LiCuAgTeS3I [P1] by DFT (PBEsol) -> calculated bandgap energy 0.83 eV
Sc3In2N5 [Immm] by DFT-LDA -> calculated bandgap energy 0.90 eV
In2SbBi [P4mm, No. 99], ultrathin sheet, 2 layers by r²SCAN+D3(BJ) -> calculated bandgap energy 0.00 eV
Mn2IrCoGe2 (11-20) [P-6m2, No. 187], 8.3 Å film by DFT (PBEsol) -> calculated bandgap energy 0.00 eV
InGaSe2 [R3m], sheet, 1 layer by DFT (PBEsol) -> calculated bandgap energy 1.59 eV
matlockite-type SrFBr by DFT (PBE) -> calculated bandgap energy 4.86 eV
InGaAlP3 [Imm2], (010) surface, 4.0 Å film by HSE06@PBE -> calculated bandgap energy 2.46 eV
NiCdZnSn (11-20) [P3m1, No. 156], 6.3 Å film by DFT (PBEsol) -> calculated bandgap energy 0.00 eV
InGaS3 [R3c, No. 161] by hybrid DFT (HSE06) -> calculated bandgap energy 1.39 eV; vs measured: InGaS3 (P61): band gap = 2.73 eV (imaging spectroscopic ellipsometry)
SiGeN2O [P2_1, No. 4] by HSE06@PBE -> calculated bandgap energy 5.01 eV
MoSeTe [R3m, No. 160], ultrathin sheet, 1 layer by optB88-vdW -> calculated bandgap energy 1.37 eV
GeSi4C5 [Cm] by hybrid DFT (HSE06) -> calculated bandgap energy 2.29 eV
tetragonal AgInS2 (110), 4.1 Å film by DFT (PBEsol) -> calculated bandgap energy 2.00 eV; vs measured: bulk AgInS2 (I-42d): band gap = 1.87 eV (300 K)
Si2Se3S [P1] by HSE06@PBE -> calculated bandgap energy 2.65 eV
AuAlTe2 [P3m1, No. 156] by DFT-LDA -> calculated bandgap energy 0.00 eV
SiSn [Imm2], (010) surface, 11.1 Å film, hydrogen-capped by hybrid DFT (HSE06) -> calculated bandgap energy 1.37 eV